First-principles data

Calculations on M'-YTaO4 (P2/c) (+2% biaxial strain in the (010) plane, other dimensions held) with DFT-PBEsol yield a hole conductivity effective mass (directional harmonic mean) of 2.198 m_e.
Calculations on Ge3Si3N8 (P-6) with DFT-PBE yield a static dielectric constant ε_0 of 9.2.
Calculations on TiHfN (Cmmm) (+1.5% biaxial strain in the (001) plane) with LAK yield a density of states N(E) averaged over approximately E_F ± 0.2 eV of 0.415 states/eV per atom.
With DFT-PBEsol, we obtain for Al₄PAs₃ (Pmm2) (+1.5% biaxial strain in the (001) plane) a volume per atom of 22.6 Å^3/atom.
With DFT-r2SCAN, we obtain for Ti₂W₂C₃Si (P3̄m1) a density of states N(E) averaged over approximately E_F ± 0.4 eV of 0.381 states/eV per atom.
Calculations on GaInS₃ (C2/m) (-1% biaxial strain in the (100) plane) with PBE0@PBE yield a calculated VBM–CBM gap of 2.35 eV. Measurements on unstrained GaInS3 (P61) find a band gap of 2.73 eV (imaging spectroscopic ellipsometry).
With EAM (force field), we obtain for elemental silver a bulk modulus B of 104 GPa. Measurements on it find a bulk modulus of 100.7 GPa (fcc).
With PW91, we obtain for Sc2InGaO6 (P-3m1) (+0.8% biaxial strain in the (0001) plane) a hole conductivity effective mass (directional harmonic mean) of 0.668 m_e.
With DFT-PBE, we obtain for CsKF2 (P4/mmm) a crystallographic density D_x of 3.502 g/cm³, a nearest-neighbor distance averaged over all atoms of 2.912 Å, a lattice parameter along the a axis of 4.135 Å, a c-axis length of 5.823 Å and a mean distance between the potassium site and the 6 closest atoms of 2.920 Å.
Calculations on ZrAl₂SrO₆ (Imm2) (on the lattice of BaAl2ZrO6) with DFT-PBE yield a calculated minimum direct band gap of 3.519 eV.
With DFT-PBE, we obtain for indium(III) nitride (-0.75% biaxial strain in the (11-20) plane) a volume per atom of 16.2 Å^3/atom. In the lab, unstrained InN (P63mc) shows a volume of 15.39 Å³/atom (diffraction).
Calculations on Tl₂CaSi₂ (P4mm) (-0.5% biaxial strain in the (110) plane) with r2SCAN+D3(BJ) (remark: doubtful) yield a density of states N(E) averaged over approximately E_F ± 0.2 eV of 0.213 states/eV per atom.